Simulation summary

Q: What does r²SCAN give for AgCsC2 (P4/mmm, No. 123)?
A: The softest optical mode frequency at q = 0 (negative if unstable) is 29.95 1/cm, the average electronic part of the relative permittivity is 3.092, the polarization-averaged long-wavelength refractive index is 1.758 and the Δn (n_e − n_o) is 0.400.

Q: What does r²SCAN give for Pd2WTi3 (Cmmm, No. 65) (external pressure of 1.5 GPa)?
A: The density of states within about 0.2 eV of the Fermi energy is 0.900 states/eV per atom.

Task: estimate the HLE16 result for CaHgCl2 (R-3m) (+1.12% shear strain between [0001] and [11-20]).
Answer: calculated smallest direct gap 3.294 eV

Task: estimate the PET-OMat-S (machine-learned potential) result for Zn6CdS7 (R3m, No. 160).
Answer: G_VRH 30.51 GPa, Young's modulus (Voigt–Reuss–Hill average) 79.35 GPa, second-order elastic constant C11 113.3 GPa, second-order elastic constant C12 44.27 GPa, second-order elastic constant C13 38.47 GPa and second-order elastic constant C33 127.8 GPa

Task: estimate the SevenNet-l3i5 (machine-learned potential) result for PdFeZr4 (P4/mmm, No. 123).
Answer: bulk modulus B 126 GPa

Q: What does r²SCAN give for CdAg2I4 (P-42m, No. 111) (remark: without LO-TO splitting)?
A: The highest optical phonon frequency at Γ is 141 1/cm.

Q: What does r²SCAN give for Zn2Cu2Ca3P4 (P-3m1, No. 164) (-4.5% strain along the [0001] axis, no transverse cell relaxation)?
A: The elastic strain energy is 14.83 meV per atom and the tension-positive uniaxial stress is -5.838 GPa.

Task: estimate the r²SCAN result for Ba2Se3 (Cmc21, No. 36).
Answer: a-axis lattice constant 8.597 Å, lattice parameter b 9.165 Å, c-axis length 8.496 Å, density 5.076 g cm⁻³, mean nearest-neighbour (NN) spacing 2.922 Å and ⟨d_NN⟩ for Se 2.740 Å

Q: What does rev-vdW-DF2 give for InS (R-3m, No. 166) (ε_biax = -3% in the (0001) plane)?
A: The elastic strain energy is 14.17 meV per atom and the average in-plane stress (σ_xx + σ_yy)/2 (tensile > 0) is -2.906 GPa.

Q: What does optPBE-vdW give for Sr2CrSbO6 (C2/m)?
A: The cell volume per atom is 12.7 Å³ per atom.

Q: What does SCAN+rVV10 give for 1T-PtS2 (P-3m1, No. 164) (ε_biax = -3% in the (10-10) plane)?
A: The calculated E_gap is 0.80 eV.
In the lab, unstrained PtS2 (P-3m1) shows a band gap of 0.95 eV.

Q: What does rev-vdW-DF2 give for rock-salt HgO (Fm-3m) (remark: doubtful: two programs disagree under rev-vdW-DF2)?
A: The energy per atom referenced to the P3221 structure is 108.0 meV per atom.

Task: estimate the HSE result for Ga3AlP2As2 (Amm2).
Answer: calculated smallest direct gap 2.092 eV

Q: What does HSE give for HgRh2Nb (I4/mmm, No. 139)?
A: The Debye temperature from elastic constants is 339.4 K.

Q: What does r²SCAN+D3(BJ) give for Ga3Tl3SSe5 (Cm, No. 8)?
A: The calculated smallest direct gap is 0.381 eV.

Task: estimate the HSEsol result for ScRbTe2 (P63/mmc, No. 194).
Answer: calculated E_gap 1.53 eV

Task: estimate the GGA-PBEsol result for Mo2HfTi2 (R-3m, No. 166).
Answer: cell volume per atom 16.7 Å³ per atom

Q: What does PET-OMat-S (machine-learned potential) give for WTa3N4 (P-6m2, No. 187)?
A: The second-order elastic constant C44 is 171.4 GPa, the highest Γ-point phonon frequency of the simulation cell is 581.6 1/cm, the isotropic Poisson ratio (VRH) is 0.252, the aggregate compressional wave velocity V_P is 6.395 km s⁻¹, the polycrystalline shear wave velocity is 3.680 km s⁻¹ and the Debye temperature from elastic constants is 550.1 K.

Task: estimate the HSE result for Ga4Mn (Im-3m, No. 229) (ε_biax = -1% in the (111) plane).
Answer: calculated E_gap 0.00 eV
Measurements on unstrained Ga4Mn (Im-3m) find a band gap of 0 eV (a metal, no gap).

Q: What does HSE give for Rh2Zr (Fd-3m, No. 227) (constrained to the ZrCo2 lattice)?
A: The density of states within about 0.2 eV of the Fermi energy is 0.649 states/eV per atom.

Q: What does GGA-PBEsol give for Al2SrPo4 (I422, No. 97)?
A: The cell volume per atom is 34.4 Å³ per atom.

Task: estimate the TASK result for AlCoVLi (F-43m, No. 216) (ε_biax = -2.4% in the (001) plane).
Answer: calculated E_gap 0.31 eV

Q: What does vdW-DF give for 4H-ZnS?
A: The cell volume per atom is 21.1 Å³ per atom.
Experimentally, it has a volume of 19.81 Å³/atom (4-layer polytype, diffraction).

Task: estimate the GGA-PBEsol result for Ir2Sc3Mg (P4/mmm, No. 123).
Answer: basal-plane resistivity scaling figure of merit (ρ_0λ) 19.93 10⁻¹⁶ Ω m², (ρλ)_c 12.74 10⁻¹⁶ Ω m², isotropic Poisson ratio (VRH) 0.247, aggregate compressional wave velocity V_P 4.376 km s⁻¹, polycrystalline shear wave velocity 2.536 km s⁻¹ and Debye temperature from elastic constants 314.3 K

Q: What does HSE12 give for TiAg (P-6m2, No. 187)?
A: The density of states within about 0.2 eV of the Fermi energy is 0.390 states/eV per atom.

Task: estimate the BEEF-vdW result for InGaAl3N5 (Imm2).
Answer: calculated smallest direct gap 1.685 eV

Q: What does SevenNet-0+D3(BJ) (machine-learned potential) give for Sr5N2S2 (C2/m, No. 12)?
A: The enthalpy of formation is -1.32 eV atom⁻¹.

Task: estimate the GGA-PBEsol result for Cu4ScIn (F-43m, No. 216).
Answer: softest optical mode frequency at q = 0 (negative if unstable) 104.6 1/cm

Q: What does r²SCAN+D3(BJ) give for Cd4Mg2S3Se3 (P3m1, No. 156) (external pressure of 4.5 GPa)?
A: The average electronic part of the relative permittivity is 5.170 and the polarization-averaged long-wavelength refractive index is 2.274.

Task: estimate the GFN1-xTB (tight binding) result for B1 InP (uniaxial [111] strain of -2.25%).
Answer: cell volume per atom 20.0 Å³ per atom
Experiment gives unstrained InP (F-43m) a volume of 25.41 Å³/atom (diffraction).

Q: What does r²SCAN give for Zn3Rh2La (P6/mmm, No. 191) (uniaxial [1-100] strain of +2%)?
A: The strain averaged over the two transverse directions is -0.689 %.

Q: What does HSE give for GaP (P63/mmc, No. 194)?
A: The calculated E_gap is 0.00 eV.
Experimentally, GaP (F-43m) has a band gap of 2.26 eV (approximate).